Computed values

formula  symmetry  system  theory  remark  result  expt.
CuZn2Al  Pmmn  -  DFT-PBEsol  -  cell volume per atom 14 Å3/atom  -
ordered Mg0.5Hg0.5Se(110) surface  I-42d  10.6 Å thin film  DFT-PBEsol  -  theoretical Eg 1.4 eV  -
InGaS2  P21/m  (010) surface, 9.2 Å film  r2SCAN+rVV10  -  theoretical Eg 1.4 eV  -
AgBiSb2Te4  I4/mmm  -  DFT (r2SCAN)  -  density of states N(E) averaged over approximately EF ± 0.4 eV 0.463 states/eV per atom  -
Hf3Zr2S9Te  Cm  sheet, 1L  r2SCAN+D3(BJ)  -  theoretical Eg 0.4 eV  -
TaTe2Br2  C2/m  -  DFT-PBEsol  -  cell volume per atom 27 Å3/atom  -
SrFeN2(110) surface  P21/c  8.8 Å thin film  DFT (LDA)  doubtful: it includes the strain energy of another functional's geometry  surface energy σ 1.2 J/m²  -
Ta6W6S12SbTe11  P31m  -  MS1  -  density of states N(E) averaged over approximately EF ± 0.4 eV 0.488 states/eV per atom  -
CrMn2C  Cmcm  -  revTPSS  -  density of states N(E) averaged over approximately EF ± 0.4 eV 0.986 states/eV per atom  -
W2Fe3Si(10-10) surface  P63/mmc  4.1 Å thin film  hybrid DFT (HSE06)  -  theoretical Eg 0.0 eV  -
Ca4LaB3O10  Cm  point defect S_{O} (site 2 of 6), 5% S doping  DFT (r2SCAN)  -  theoretical largest energy gap near the Fermi level 4.608 eV; theoretical HOMO-LUMO gap 4.608 eV  -
PtAu3Ag4  P-1  point defect V_{Pt}⁰, supercell size: 32 atoms  DFT-PBEsol  -  density of states N(E) averaged over approximately EF ± 0.4 eV 0.331 states/eV per atom  -
SrFe2OS2  Pmmn  -  rev-vdW-DF2  not the ground state  density of states N(E) averaged over approximately EF ± 0.4 eV 0.662 states/eV per atom; near-EF spin polarization -26.99 %; largest atomic spin magnetic moment 3.294 μB  ordered moment = 3.3 μB (for Fe, 10 K, neutron powder diffraction)
CoAlO4  Cmmm  -  DFT (r2SCAN)  -  length of lattice vector a 6.033 Å; lattice constant b 6.224 Å; c-axis length 2.828 Å; D_calc 4.689 g/cm^3; mean distance to the closest neighbouring atom 1.833 Å; average distance between Co and its 6 nearest neighbours 1.836 Å  -
BaH4O3  Pmc21  neutral O interstitial, 32-atom cell  hybrid DFT (HSE06)  -  maximum atomic displacement in the host lattice 0.705 Å  -
Hf4AuC2S  P-6m2  point defect V_{C}⁰, supercell size: 32 atoms  DFT-PBEsol  -  mean outward displacement of first-shell atoms from the defect site 0.062 Å; maximum atomic displacement in the host lattice 0.087 Å  -
ZrBrCl  R3m  sheet, 3 ML  DFT (LDA)  doubtful  E_vac − E_VBM 4.3 eV  -
WMoSSe3  P21/m  sheet, 4 layers  r2SCAN+D3(BJ)-ATM  -  average electron effective mass 1.20 mₑ  -
MgBrAt  C2/m  -  HSE06+D3  doubtful  hole effective mass (harmonic mean over directions) 0.627 mₑ  -
BiSbSe2Te  R3m  point defect Ti_{Sb}, 25% Ti doping  HSEsol  -  theoretical HOMO-LUMO gap 0.494 eV; net μ_spin per cell 0.998 μB; largest atomic spin magnetic moment 0.877 μB  -
K3LaF6  C2/m  -  DFT-PBEsol  without LO-TO splitting  top zone-centre optical mode 430 cm⁻¹  -
YMnVSi2  I-4m2  -  PET-OMat-S (machine-learned potential)  -  softest optical mode frequency at q = 0 (negative if unstable) 80.82 cm⁻¹  -
Pd5Cd  C2/m  -  DFT (r2SCAN)  -  length of lattice vector a 4.860 Å; lattice constant b 8.388 Å; c-axis length 4.862 Å; D_calc 11.48 g/cm^3; mean distance to the closest neighbouring atom 2.781 Å; average distance between Cd and its 12 nearest neighbours 2.804 Å  -
VMnFeCo  F-43m  -  DFT-PBEsol  doubtful  density of states N(E) averaged over approximately EF ± 0.4 eV 0.745 states/eV per atom; near-EF spin polarization -23.69 %; largest atomic spin magnetic moment 2.164 μB  -
ordered Mg0.25Cd0.75Te  Cm  -  PET-MAD-S 1.6 (machine-learned potential)  -  E_f -0.7 eV per atom  -
InGaPSb  I212121  point defect S_{P}, substituted fraction x = 1/8  hybrid DFT (HSE06)  -  theoretical largest energy gap near the Fermi level 0.806 eV; theoretical HOMO-LUMO gap 0.000 eV  -
CsPd2F5  C2/c  point defect V_{F}⁰ (site 2 of 2), supercell size: 32 atoms, reference: pure elements  DFT-PBEsol  -  defect formation energy 2.6 eV  -
Hf4TiV2N7  R3m  -  PET-OMat-S (machine-learned potential)  not the ground state  elastic constant C44 168.5 GPa; Hill-averaged Poisson ratio 0.255  -
Pd4MnPt5Ni4  Amm2  -  MACE-MPA-0 (machine-learned potential)  -  cell volume per atom 14 Å3/atom  -
SnHg3S4  P-43m  -  DFT (r2SCAN)  -  cell volume per atom 28 Å3/atom  -
B-Ta2O5  C2/c  -  hybrid DFT (HSE06)  -  theoretical largest energy gap near the Fermi level 4.730 eV; theoretical HOMO-LUMO gap 4.730 eV  Ta2O5 (phase not stated): band gap = 4.2 eV (300 K)
Al7P5As2  Cm  point defect P_{Al}⁰ (site 2 of 7), supercell size: 42 atoms  DFT (r2SCAN)  -  net μ_spin per cell 0.000 μB; largest atomic spin magnetic moment 0.000 μB  -